Computed values

We ran HSE06 hybrid DFT on RbMg4Sb3 [No. 123] and found that its computed minimum vertical band gap is 1.571 eV and its harmonic mean of the directional hole effective masses is 0.537 m₀.
When CdSnS2 [No. 12] is calculated with N12 (remark: doubtful: the gap is so narrow that the bands may be crossed or inverted), the computed minimum vertical band gap is 0.867 eV.
We ran HSE06 hybrid DFT on LuHfNO2 [I212121] and found that its computed minimum vertical band gap is 4.242 eV.
When SrCaPd2O6 [No. 38] is calculated with HSE06 hybrid DFT, the computed minimum vertical band gap is 2.358 eV.
When beta-BeO (under biaxial strain of +2.4% in the (100) plane) is calculated with HSE06 hybrid DFT, the computed minimum vertical band gap is 8.707 eV. When unstrained BeO (wurtzite, P63mc) is measured, the band gap is 10.6 eV.
We ran r2SCAN meta-GGA on B3N2P [No. 156] (remark: doubtful: the gap is so narrow that the bands may be crossed or inverted) and found that its computed minimum vertical band gap is 1.945 eV.
When InAl3N4 [No. 156] (keeping the GaAl3N4 lattice) is calculated with HSE06 hybrid DFT, the computed minimum vertical band gap is 2.973 eV.
We ran DD-r²SCANH on LaAgCdP2 [No. 156] and found that its computed minimum vertical band gap is 1.615 eV.
When In2AlGaSe6 [No. 1] is calculated with HSE06 hybrid DFT, the computed minimum vertical band gap is 1.915 eV.
We ran r2SCAN meta-GGA on GeSi7 [No. 215] (uniaxially strained by +1.2% along [111]) and found that its computed minimum vertical band gap is 0.552 eV.
We ran TASK on HfSnPt2Se8 [No. 10] (uniaxially strained by -2.4% along [100]) and found that its computed minimum vertical band gap is 1.279 eV.
We ran BLYP on wurtzite-derived BeSiN2 (+1.6% biaxial strain in (001), no Poisson relaxation) and found that its computed minimum vertical band gap is 5.696 eV.
When tetragonal BaO2 (uniaxially strained by -0.75% along [110]) is calculated with HSE06 hybrid DFT, the computed minimum vertical band gap is 3.805 eV, the strain-induced change in total energy is 0.351 meV/atom and the σ_uniaxial (tensile > 0) is -0.964 GPa.
We ran DFT (PBEsol) on Hg2Mg3S4Se [R3m] and found that its computed minimum vertical band gap is 0.221 eV.
We ran HSE06 hybrid DFT on ZnTe [P6422] (-2.4% biaxial strain in the (11-20) plane) and found that its computed minimum vertical band gap is 1.235 eV, its strain-induced change in total energy is 9.873 meV/atom and its average in-plane stress (σxx + σyy)/2 (tensile > 0) is -2.573 GPa. In experiments on unstrained ZnTe (F-43m), the band gap is 2.26 eV (298 K).
We ran HSE06 hybrid DFT on In2TaNbO8 [No. 3] (+1.5% biaxial strain in (010), no Poisson relaxation) and found that its computed minimum vertical band gap is 4.988 eV.
We ran DD-RSH-CAM on GaAl4P5 [No. 82] and found that its computed minimum vertical band gap is 2.843 eV.
When Li2LaAlO4 [No. 121] is calculated with HSE06 hybrid DFT, the computed minimum vertical band gap is 6.728 eV.
We ran HSE06 hybrid DFT on SrFI [P4/nmm] and found that its computed minimum vertical band gap is 5.474 eV.
We ran HSE06 hybrid DFT on Fr2KLaI6 [No. 225] and found that its computed minimum vertical band gap is 4.424 eV.
When Ca2InSbO6 [No. 12] is calculated with HSE06 hybrid DFT, the computed minimum vertical band gap is 4.065 eV. When Ca2InSbO6 (P21/c) is measured, the band gap is 4.5 eV (powder, diffuse reflectance).
We ran PBEsol0 on In2GaP3 [No. 119] (under an applied pressure of 4 GPa) and found that its computed minimum vertical band gap is 2.460 eV.
When h-BN [No. 194] (under +3% shear between [1-100] and [0001]) is calculated with HSE06 hybrid DFT, the computed minimum vertical band gap is 5.893 eV. In experiments on BN (hexagonal (layered), P63/mmc), the smallest direct gap is 6.42 eV (film, 300 K, photocurrent excitation spectroscopy).
We ran GW (G0W0@HSE06) on Ba3Y4O9 [R-3] and found that its computed minimum vertical band gap is 5.224 eV. In the lab, Ba3Y4O9 (R3) shows a band gap of 5.59 eV (powder, diffuse reflectance).
When Cd2HgZnSe4 [No. 156] (keeping the Cd2HgZnS4 lattice) is calculated with DD-RSH-CAM, the computed minimum vertical band gap is 1.756 eV.
When Ba2CdB2O6 [No. 12] (uniaxially strained by +2% along [010]) is calculated with GW (G0W0@HSE06), the computed minimum vertical band gap is 5.910 eV.
When AuScTe2 [No. 122] is calculated with HSE06 hybrid DFT, the computed minimum vertical band gap is 2.055 eV and the harmonic mean of the directional hole effective masses is 1.124 m₀.
When ZnTl2SiSe4 [No. 121] is calculated with HSE06 hybrid DFT, the computed minimum vertical band gap is 1.169 eV.
We ran r2SCAN meta-GGA on BiInO3 [No. 161] and found that its computed minimum vertical band gap is 3.684 eV.
When HfSnO4 [Cmmm] is calculated with HLE17, the computed minimum vertical band gap is 2.779 eV.
When Cu4SnGeS6 [Cm] (+1% biaxial strain in the (100) plane) is calculated with HSE06 hybrid DFT, the computed minimum vertical band gap is 0.702 eV, the strain-induced change in total energy is 1.713 meV/atom and the average in-plane stress (σxx + σyy)/2 (tensile > 0) is 1.398 GPa.
We ran HSE03 on B2NP [P-4m2] (+1% uniaxial strain along [001]) and found that its computed minimum vertical band gap is 1.193 eV.